Calculated properties

## ordered SnSb1.5As1.5 (space group Fmm2)
r2SCAN+SOC results
formation energy: 0.0 eV/atom

## CsVP2 (space group Fd-3m)
PET-OMAD-S (machine-learned potential) results
lowest optical phonon at the zone centre (negative if imaginary): 22.45 cm⁻¹

## CsZnP (space group P6_3/mmc)
PET-OMat-S (machine-learned potential) results
bulk modulus: 32 GPa

## Ni3Ga2Al (space group P-3m1)
HSE06 results
volume: 12 Å³/atom

## NbN (space group Pm-3m)
r2SCAN+rVV10 results
density of states within about 0.2 eV of the Fermi level: 0.795 states/eV per atom

## MgO (space group Fm-3m), -0.8% uniaxial strain along [110]
PET-OMAD-S (machine-learned potential) results
volume: 9 Å³/atom
observed: unstrained MgO (Fm-3m): volume 9.34 Å³/atom (296 K, diffraction)

## BaMg2Cu2 (space group I4/mmm)
HSE06 results
bulk modulus: 35 GPa

## CsKTe (space group F-43m)
MACE-MPA-0+D3(BJ) (machine-learned potential) results
lowest optical phonon at the zone centre (negative if imaginary): 78.05 cm⁻¹

## LaTiAlGe2 (space group I-4m2)
PET-OMat-S (machine-learned potential) results
lowest optical phonon at the zone centre (negative if imaginary): 112.9 cm⁻¹

## ZrNi2Cu (space group P4/mmm), using the TiNi2Cu cell parameters
HSE06 results
calculated band gap: 0.0 eV

## CaYTeSe (space group Cm)
PBEsol results
volume: 26 Å³/atom

## Pb2Sb2O4BrCl (space group Amm2)
PBEsol results
formation energy: -1.3 eV/atom